MnP-type WP (Pnma): calculated and measured properties

Density
- lab: 12.3 g/cm³ (MnP-type)
- lab: 12.06 g/cm³ (MnP type, direct density measurement)
- lab: 12.4 g/cm³
- lab: 12.365 g/cm³ (X-ray)
- calculated, DFT (PBEsol): 12.49 g/cm³
- calculated, r2SCAN meta-GGA: 12.27 g/cm³
- calculated, r²SCAN+rVV10: 12.35 g/cm³
- calculated, DFT (PBE): 12.13 g/cm³
- calculated, DFT-LDA: 12.68 g/cm³
- calculated, HSE06 hybrid DFT: 12.45 g/cm³

Debye temperature
- lab: 472 K (single crystal, calorimetric, low-temperature specific heat)
- calculated, r2SCAN meta-GGA: 440 K
- calculated, CHGNet 0.3.0 (machine-learned potential): 203.8 K
- calculated, DFT (PBEsol): 444.4 K
- calculated, HSE06 hybrid DFT: 458.5 K

Volume
- lab: 14.39 Å³/atom (diffraction)
- calculated, PET-OMAD-S (machine-learned potential): 14.3 Å³/atom
- calculated, DFT-LDA: 14.07 Å³/atom
- calculated, AM05: 14.26 Å³/atom
- calculated, DFT (PBE): 14.7 Å³/atom
- calculated, MS1: 14.36 Å³/atom
- calculated, r²SCAN-L: 14.78 Å³/atom
- calculated, r2SCAN meta-GGA: 14.54 Å³/atom
- calculated, DFT (PBEsol): 14.27 Å³/atom
- calculated, CHGNet 0.3.0 (machine-learned potential): 14.68 Å³/atom
- calculated, vdW-DF-cx: 14.43 Å³/atom
- calculated, r²SCAN+SOC: 14.54 Å³/atom
- calculated, HSE06 hybrid DFT: 14.33 Å³/atom
- calculated, optB88-vdW: 14.89 Å³/atom
- calculated, vdW-DF3-opt2: 14.58 Å³/atom

Resistivity at 300 K
- lab: 40 μΩ cm (orthorhombic MnP-type (B31), single crystal, 295 K, four-probe resistivity)
- calculated, DFT (PBEsol): 34.72 μΩ cm
- calculated, r2SCAN meta-GGA: 38.92 μΩ cm

Superconducting temperature
- lab: 1.01 K (B31)
- lab: 0.84 K (by electrical resistivity, on a single crystal)
- calculated, anisotropic Eliashberg theory in r²SCAN: 1.3 K
- calculated, isotropic Eliashberg theory in r²SCAN: 1.2 K
- calculated, anisotropic Eliashberg theory in PBEsol: 0.7 K
- calculated, isotropic Eliashberg theory in PBEsol: 0.7 K

Electron-phonon coupling
- lab: 0.453 (single crystal, by McMillan's formula, McMillan formula)
- calculated, linear response in PBEsol: 0.44
- calculated, linear response in r²SCAN: 0.48
- calculated, r2SCAN meta-GGA: 0.48
- calculated, DFT (PBEsol): 0.431

Band gap
- lab: 0 eV (B31, a metal, no gap)
- calculated, LAK: 0.00 eV
- calculated, r2SCAN meta-GGA: 0.00 eV
- calculated, vdW-DF3-opt2: 0.00 eV
- calculated, SCAN: 0.00 eV
- calculated, rSCAN: 0.00 eV
- calculated, DFT (PBEsol): 0.00 eV
- calculated, MS1: 0.00 eV
- calculated, GAM: 0.00 eV
- calculated, DFT (PBE): 0.00 eV
- calculated, vdW-DF-cx: 0.00 eV
- calculated, WC: 0.00 eV
- calculated, HSE06 hybrid DFT: 0.00 eV
- calculated, DFT-LDA: 0.00 eV
- calculated, MS0: 0.00 eV